Calculated properties

According to LDA, Mg2 Y3 [P4/mmm] has a reflectance at 589 nm of 56.99 %, a refractive index at 589 nm of 2.801, an extinction coefficient at 589 nm of 3.406 and an extinction coefficient at 193 nm of 2.014.
At the r²SCAN level, LuIrAl [P-62m] shows a density of states within about 0.2 eV of the Fermi level of 0.582 states/eV per atom.
According to r²SCAN, Fe1 Ru1 Zn6 [Cmcm] (+0.75% shear strain between [010] and [001]) has a net magnetic moment of 0.00 μB/atom.
According to r²SCAN, Ag3 Sc3 Se4 Te2 [C2/m] (+2.25% shear strain between [001] and [010]) has an energy relative to the unstrained cell of 0.445 meV/atom and a shear stress of 0.272 GPa.
At the PET-MAD-S 1.6 (machine-learned potential) level, ScAg5 [C2/m] shows a formation energy of -0.12 eV/atom.
In the lab, FePd (disordered fcc, Fm-3m) shows a saturation moment per atom of 1.5 μB (298 K, atomically disordered). At the vdW-DF-cx level, L10 iron palladium shows a net magnetic moment of 1.60 μB/atom.
At the r²SCAN level, Hg5 Mg1 Te6 [P3m1] (+1% uniaxial strain along [11-20]) shows a volume of 35.4 Å³/atom.
According to mBJ, Cu2CdSnTe4 [I-42m] (+3% uniaxial strain along [110]) has a calculated smallest direct gap of 0.266 eV.
At the PBEsol level, CuFeBi [P4/nmm] (+1.6% uniaxial strain along [001], other dimensions held) (remark: doubtful) shows a magnetocrystalline anisotropy (positive for an easy axis) of -0.164 meV/atom and a magnetocrystalline anisotropy per volume (positive for an easy axis) of -1.539 MJ/m³.
According to PBEsol, Pb2 Sr1 Te3 [P-3m1] has an elastic constant C13 of 33.12 GPa, an elastic constant C33 of 61.11 GPa, an elastic constant C44 of 38.57 GPa, a Poisson's ratio (Hill average) of 0.262, a longitudinal speed of sound in a polycrystal of 3.205 km/s and a transverse speed of sound in a polycrystal of 1.820 km/s.
At the PBEsol level, Hf1 In1 V2 [P4/mmm] (on the lattice of HfZr2In) shows a net magnetic moment of 0.75 μB/atom.
At the BEEF-vdW level, Cd5SSeTe3 [Cm] shows a hole mass (harmonic mean over directions) of 0.434 m_e.
According to PBE0, yttrium titanium tantalate (YTiTaO6) [P-31c] has a calculated smallest direct gap of 5.911 eV.
According to MACE-MPA-0 (machine-learned potential), Ag5 La1 Se4 [C2/m] (-0.8% biaxial strain in the (100) plane) has a volume of 24.8 Å³/atom.
According to r²SCAN+D3(BJ), C6H16ClIN2Zn [C2/c] (at 3 GPa) has a lowest optical phonon at the zone centre (negative if imaginary) of 30.41 cm⁻¹.
According to PET-MAD-S 1.6 (machine-learned potential), Ag1 Al2 Li1 Se4 [I-42m] has a volume of 23.7 Å³/atom.
At the PBEsol level, BaSrRhH5 [Imm2] (+2.4% uniaxial strain along [100]) shows a hole mass (harmonic mean over directions) of 1.098 m_e, an energy relative to the unstrained cell of 0.910 meV/atom and a uniaxial stress, positive in tension of 1.069 GPa.
At the PBEsol level, Bi1 S1 Sb1 Te2 [Cm] shows a volume of 29.5 Å³/atom.
According to PBEsol, Ir1 W3 [Pm-3n] has a density of states within about 0.2 eV of the Fermi level of 0.949 states/eV per atom.
At the LDA level, Se5 Sn2 Te1 Zr1 [P3m1] (on the lattice of Sn2TiSe5Te) shows a calculated band gap of 0.00 eV.
According to rSCAN, Ta4Se3S5 [Cm] (Cm order with 58% unlike pairs) has a calculated band gap of 0.00 eV.
Experimentally, Au1 In2 (Fm-3m) has a volume of 22.91 Å³/atom (diffraction). According to r²SCAN, Au1 In2 [I4/mcm] has a volume of 22.2 Å³/atom.
According to PET-OMat-S (machine-learned potential), Ag4 Mg1 Pd4 [I4/mmm] has a bulk modulus of 113 GPa.
At the PBEsol level, MgCu2SiSe4 [Pmn21] (+4.5% biaxial strain in the (010) plane, other dimensions held) shows a calculated band gap of 0.48 eV.